Computed values

formula  symmetry  case  method  remark  result  measured
chromium sulfide bromide  -  2D sheet  DFT-r2SCAN  -  VBM depth below vacuum 6.59 eV  -
Ni3Si  Pm-3m  -  GFN1-xTB (tight binding)  -  lowest zone-center optical phonon frequency (negative if imaginary) -43.37 cm^-1  -
tetragonal Rb2CaZnF6  P4/mmm  -  DFT-PBEsol  -  ΔE_f -3.00 eV per atom  -
SnSiO4  P63  -1% biaxial strain in the (0001) plane  DFT-PBE  -  mean atomic volume 19.5 Å3/atom  -
rhombohedral Ca2P  R-3m  -  DFT (LDA)  -  density of electronic states g(E) within roughly 0.2 eV on either side of the Fermi level 0.687 states/eV per atom; Fermi velocity averaged over the Fermi surface 2.686 10⁵ m/s  -
orthorhombic ordered W0.5Mo0.5O2  Pnc2  -  DFT-PBEsol  -  density of electronic states g(E) within roughly 0.4 eV on either side of the Fermi level 0.341 states/eV per atom  -
monoclinic PdPtSi2  P21/m  at the lattice parameters of PdNiSi2  DFT (LDA)  -  density of electronic states g(E) within roughly 0.2 eV on either side of the Fermi level 0.239 states/eV per atom  -
tetragonal K2FCl  P4/mmm  -  PBE+D3(BJ)  -  mean atomic volume 26.3 Å3/atom  -
monoclinic ordered Ta0.2Nb0.8C  C2/m  under uniaxial strain of -3% in the [010] direction  DFT-PBEsol  -  density of electronic states g(E) within roughly 0.2 eV on either side of the Fermi level 0.341 states/eV per atom; elastic strain energy 15.55 meV per atom; applied uniaxial stress (σ > 0 for tension) -15.65 GPa  -
hexagonal molybdenum phosphide  P-6m2  biaxially strained by -1.6% in the (0001) plane  revPBE+SOC  -  calculated E_g 0.00 eV  unstrained MoP (P-6m2): band gap 0 eV (a metal, no gap)
orthorhombic sulfur  Cmmm  -  DFT-PBE  -  density of electronic states g(E) within roughly 0.2 eV on either side of the Fermi level 0.464 states/eV per atom; Fermi velocity averaged over the Fermi surface 14.66 10⁵ m/s  -
orthorhombic GeSi11  Pmm2  under uniaxial strain of +2% in the [010] direction  GFN1-xTB (tight binding)  doubtful  electron band mass 0.39 m₀  -
monoclinic Sn2C3Si3  Pm  -  DFT-PBEsol  -  calculated E_g 0.00 eV  -
Ta2Nb2TiMoN6  P-6  -  SevenNet-0 (machine-learned potential)  -  G_Hill 56.16 GPa; VRH Young's modulus 157.0 GPa; elastic tensor component C11 288.0 GPa; elastic tensor component C12 230.8 GPa; elastic tensor component C13 219.0 GPa; elastic tensor component C33 424.2 GPa  -
hexagonal B6N5P  P-6m2  P = 4 GPa  PBE0  -  calculated E_g 0.87 eV  -
triclinic YTaBr2Cl6  P1  under uniaxial strain of +0.5% in the [001] direction  PBE+D3(BJ)  -  cell parameter a 6.324 angstrom; b-axis lattice constant 6.339 angstrom; cell length c 7.573 angstrom; theoretical density 3.630 g/cm³; ⟨d_NN⟩ 2.420 angstrom; min. Br–1NN distance 2.529 angstrom  -
monoclinic TiTa3O8  P2/m  -  DFT-PBE  doubtful: it includes the strain energy of another functional's geometry  ΔE_f -2.71 eV per atom  -
hexagonal ordered Na0.5Li0.5Se  P63/mmc  -  DFT (LDA)  -  mean atomic volume 20.5 Å3/atom  -
trigonal MgCd2Zn3O6  P3m1  -  PBE+D3(BJ)  doubtful: the gap is so narrow that the bands may be inverted  directionally averaged hole effective mass (harmonic mean) 0.476 m₀  -
ZrTiSnSe6  -  2D sheet, under an in-plane biaxial strain of +1.2%  DFT-HSE06  -  calculated min. direct gap 1.385 eV  -
SnPbGe2  Pmm2  -  DFT-PBEsol  -  cell parameter a 4.287 angstrom; b-axis lattice constant 4.414 angstrom; cell length c 6.352 angstrom; theoretical density 6.508 g/cm³; ⟨d_NN⟩ 2.616 angstrom; min. Pb–1NN distance 2.721 angstrom  -
tetragonal ordered Hf0.5Zr0.5O2  P-4m2  biaxially strained by +1.6% in the (001) plane  DFT (LDA)  -  calculated E_g 3.83 eV  -
wurtzite magnesium oxide  P63mc  +5.4% [1-100]/[0001] shear strain  GW (G0W0@PBE)  -  calculated min. direct gap 5.444 eV  unstrained MgO (Fm-3m): band gap 7.8 eV
orthorhombic Ag2PbPBr  Cmmm  -  DFT-PBE  -  mean atomic volume 26.0 Å3/atom  -